tin disulfide (SnS2) (space group Fd-3m, no. 227) by DFT-r2SCAN => average volume per atom 24 A^3/atom
vanadium dioxide(M1) (space group P21/c, no. 14) by DFT-r2SCAN => average volume per atom 10 A^3/atom; vs lab value: volume 9.84 Å³/atom (diffraction)